Calculated properties

Ge₄SSeTe₂ (R3m, rhombohedral), ordered, space group R3m, 20% unlike pairs / hybrid DFT (HSE06) / theoretical band gap E_g: 0.57 eV
LuInSe₂ (R3m, rhombohedral) / hybrid DFT (HSE06) / theoretical band gap E_g: 1.05 eV
UFeSe3 (Cmcm) / EV93 / theoretical band gap E_g: 0.00 eV
TaCo5 (P-62m) / PBEsol+DMFT / theoretical band gap E_g: 0.00 eV
Mn₂CuGaN (P4/mmm, tetragonal) / hybrid DFT (HSE06) (remark: not the ground state) / theoretical band gap E_g: 0.00 eV
Co2Pd2Ni (I4mm) / DFT (PBEsol) / theoretical band gap E_g: 0.00 eV
RbGaBr6 (P1) / GW (G₀W₀@r2SCAN) / theoretical band gap E_g: 5.06 eV
TiNbAs (P4/nmm, tetragonal) / hybrid DFT (HSE06) / theoretical band gap E_g: 0.00 eV
Ti₂SnPtS₈ (P3m1, trigonal), under biaxial strain of -1.6% in the (0001) plane / GW (G₀W₀@HSE06) / theoretical band gap E_g: 1.08 eV
Pt7In3 (C2/m), +1.6% uniaxial strain along [010], other dimensions held / DFT (r2SCAN) / theoretical band gap E_g: 0.00 eV
MgCd3 (Pmmn) / WC / theoretical band gap E_g: 0.00 eV; vs measured: MgCd3 (DO_19, P63/mmc): band gap = 0 eV (a metal, no gap)
InGaMgO₄ (R3m, rhombohedral), under biaxial strain of +1.6% in the (0001) plane / PBEsol0 / theoretical band gap E_g: 4.18 eV
Ca5MnSe6 (C2/m) / hybrid DFT (HSE06) / theoretical band gap E_g: 2.87 eV
CaFeNiSi2 (I-4m2), -2% biaxial strain in the (001) plane / DFT (PBEsol) / theoretical band gap E_g: 0.00 eV
C₃H₅AuClN (P2₁/m, monoclinic), external pressure of 1 GPa / HSE06+D3(BJ) / theoretical band gap E_g: 4.40 eV
Al5InP2As4 (P3m1), +1% uniaxial strain along [1-100] / DFT (r2SCAN) / theoretical band gap E_g: 1.07 eV
K₃SbO₄ (P4̄3n, cubic), under biaxial strain of -3% in the (001) plane / TPSSh / theoretical band gap E_g: 4.08 eV
In₄GaP₄Sb (R3m, rhombohedral) / hybrid DFT (HSE06) / theoretical band gap E_g: 0.00 eV
As₃SeS₂Cl₃ (P1, triclinic), ordered, space group P1, 53% unlike pairs / HISS / theoretical band gap E_g: 2.55 eV
Sn₅S₂Se₂Te (C2/m, monoclinic) / DFT (PBEsol) / theoretical band gap E_g: 0.00 eV
NbAg7 (Fm-3m) / hybrid DFT (HSE06) / theoretical band gap E_g: 0.00 eV
MoWCoAl₆ (P2, monoclinic) / vdW-DF-cx / theoretical band gap E_g: 0.00 eV
Bi₂GeO₅ (Cmc2₁, orthorhombic) / GAM / theoretical band gap E_g: 2.63 eV; vs measured: Bi2GeO5 (orthorhombic, Cmc21): optical gap = 3.35 eV (powder, nanostructure, from absorption edge near 370 nm, nanosheet microflowers, UV-vis diffuse reflectance)
TaCoSe5 (Cmcm), +1.5% uniaxial strain along [100] / hybrid DFT (HSE06) / theoretical band gap E_g: 0.00 eV
Sc₅As₄S (I4/mmm, tetragonal) / hybrid DFT (HSE06) / theoretical band gap E_g: 0.00 eV
ZnTe (Pnma, orthorhombic) / hybrid DFT (HSE06) / theoretical band gap E_g: 2.18 eV; vs measured: ZnTe (cubic, F-43m): band gap = 2.26 eV (300 K)
Sr3Mg2Ag2As4 (P-3m1) / TASK / theoretical band gap E_g: 1.03 eV
C6H6N2OS2 (P21) / HSE06+D3(BJ) / theoretical band gap E_g: 2.68 eV
C₁₃H₆F₃I₂N (P2₁2₁2₁, orthorhombic), external pressure of 2 GPa / DFT (r2SCAN) / theoretical band gap E_g: 2.22 eV
LaSO (Cmce, orthorhombic) / SCAN / theoretical band gap E_g: 1.89 eV; vs measured: optical gap = 2.56 eV (the onset of absorption within the sulphur pairs, at an unstated temperature, by diffuse reflectance, on a powder)
ZrSeTe (I2₁2₁2₁, orthorhombic), ε = +1% along [010], all other strain components zero / evGW0@r2SCAN / theoretical band gap E_g: 2.36 eV
MgCdZn4O6 (P3), -3% biaxial strain in the (0001) plane / GW (G₀W₀@r2SCAN) / theoretical band gap E_g: 2.44 eV